Computed values

Calculations on CsH3 (space group R3m) with r2SCAN+rVV10 yield a V/N of 20.3 Å³/atom.
Calculations on Ba3O11Tc2Ti2 (space group C2/m) with r2SCAN+U yield a largest atomic magnetic moment of 1.49 Bohr magnetons, a saturation magnetic polarisation Js of 0.00 T and an energy gain of the FM state over the most stable alternative spin configuration of -389.1 meV per magnetic atom.
With HSEsol, we obtain for vacancy-ordered double perovskite Br6Rb2Te (space group Fm-3m) a V/N of 34.2 Å³/atom.
With r2SCAN+rVV10, we obtain for AlSiTe4Tl (space group I222) a V/N of 33.8 Å³/atom.
With r²SCAN, we obtain for InIrS (space group Pmn2_1) a net magnetization of 0.00 μ_B/atom.
Calculations on B5CeTa4 (space group Cmmm) with PBE yield a calculated band gap of 0.00 eV.
Calculations on AgAuF4 (space group I4/mcm) with HSE06 yield a calculated minimum direct band gap of 2.61 eV and a bandgap calculated with spin–orbit coupling (SOC) of 2.51 eV.
Calculations on C2LaNi (space group Cc) with r²SCAN yield a shear modulus G of 74 GPa and a Young's modulus of 188 GPa.
With r2SCAN+rVV10, we obtain for AsCsFeSb (space group I4/mmm) a calculated band gap of 0.00 eV.
Calculations on O4Rb3V (space group P2_1) with r²SCAN yield a heat of formation of -2.32 eV/atom.
Calculations on BrC4Tl (space group Immm) with r2SCAN+rVV10 yield a volumetric mass density of 5.27 g/cm^3, a formation energy ΔEcp relative to the most competing phases of 24 meV atom⁻¹, an atomization energy per atom of 6.07 eV/atom and a D(EF) of 0.00 per eV per atom.
With r²SCAN, we obtain for O4SbU3 (space group P4/mmm) a largest atomic magnetic moment of 1.92 Bohr magnetons, a saturation magnetic polarisation Js of 0.59 T, a magnitude of the spin polarization at the Fermi level of 100 % and an energy gain of the FM state over the most stable alternative spin configuration of 55 meV per magnetic atom.
Calculations on CoCs2O3 (space group Cmce) with r2SCAN+U yield an energy cost of O2 loss of 2.53 eV per molecule and a weight fraction released as O2 in the first step of 2.1 %.
With PBE, we obtain for AuKO5Sm2 (space group P4/mbm) (non-spin-polarized) a volumetric mass density of 7.55 g/cm^3.
With r2SCAN+U, we obtain for Be2MnO3 (space group Aea2) a largest atomic magnetic moment of 4.09 Bohr magnetons, a saturation magnetic polarisation Js of 0.00 T and an energy gain of the FM state over the most stable alternative spin configuration of -27 meV per magnetic atom.
With r²SCAN, we obtain for EuF7HfLi (space group Cmcm) a V/N of 12.9 Å³/atom.
Calculations on NaAu3Se2 (space group P-3m1) with HSE06 yield a net magnetization of 0.00 μ_B/atom.
Calculations on FeGdLaSi2 (space group C2/m) with PBE yield a heat of formation of -0.60 eV/atom.
Calculations on thortveitite (Sc2Si2O7) (space group C2/m) with r²SCAN yield a shear modulus G of 78 GPa and a Young's modulus of 204 GPa. Experimentally, it has a Young's modulus of 229 GPa (beta (type C), ceramic, 300 K, nanoindentation).
Calculations on Cu3S4Ta (space group I-42m) with HSE06 yield a calculated band gap of 1.55 eV. In the lab, Cu3S4Ta (P-43m) shows a band gap of 2.83 eV (powder, optical spectroscopy).
With r2SCAN+U, we obtain for Br2Mn (space group C2/m) a heat of formation of -1.24 eV/atom. Experimentally, Br2Mn (P-3m1) has a formation enthalpy of -379.4 kJ/mol (298 K).
With r²SCAN, we obtain for MnNa2S4Tl3 (space group P1) a heat of formation of -0.75 eV/atom.
Calculations on O5TlV2 (space group P4/n) with r²SCAN yield a V/N of 17.4 Å³/atom.
With r²SCAN, we obtain for Ni2SSe (space group P-4m2) a volumetric mass density of 5.58 g/cm^3, a formation energy ΔEcp relative to the most competing phases of 82 meV atom⁻¹, an atomization energy per atom of 4.03 eV/atom and a D(EF) of 0.24 per eV per atom.
Calculations on B2Li5Lu2 (space group P-6m2) with PBE yield a volumetric mass density of 3.95 g/cm^3, a formation energy ΔEcp relative to the most competing phases of 44 meV atom⁻¹, an atomization energy per atom of 3.39 eV/atom and a D(EF) of 0.54 per eV per atom.
With r²SCAN, we obtain for NdOs3Si3Th (space group Pmmn) (remark: 4f moments left out) a net magnetization of 0.00 μ_B/atom.
Calculations on F4Tc (space group I-42m) with r²SCAN yield a largest atomic magnetic moment of 1.52 Bohr magnetons, a saturation magnetic polarisation Js of 0.00 T and an energy gain of the FM state over the most stable alternative spin configuration of -46 meV per magnetic atom.
Calculations on O3V2 (space group C2/m) with r2SCAN+U yield a volumetric mass density of 4.18 g/cm^3, a formation energy ΔEcp relative to the most competing phases of 212 meV atom⁻¹ and a D(EF) of 0.12 per eV per atom. Experimentally, O3V2 (R-3c) has a density of 4.87 g/cm³ (293 K).
Calculations on Cl2Hg3O (space group Imma) with r2SCAN+rVV10 yield a net magnetization of 0.00 μ_B/atom.
Calculations on Cl6MnNiTl2 (space group P4/mmm) with r2SCAN+U fit to orders yield a magnon band width W_mag (fit to spin configurations) of 104 meV, a Weiss temperature θ from a fit to spin-configuration energies of -255 K, a spin-wave speed c from a spin model fitted to the energies of magnetic orderings of 12.9 km/s and a mean-field Néel temperature T_N from energy mapping of 336 K.
With r²SCAN, we obtain for Cu2RaS2 (space group I4/mmm) a volumetric mass density of 6.94 g/cm^3, a formation energy ΔEcp relative to the most competing phases of 36 meV atom⁻¹ and an atomization energy per atom of 4.08 eV/atom.
Calculations on CrNiO4 (space group Cmcm) with PBE yield a net magnetization of 0.00 μ_B/atom.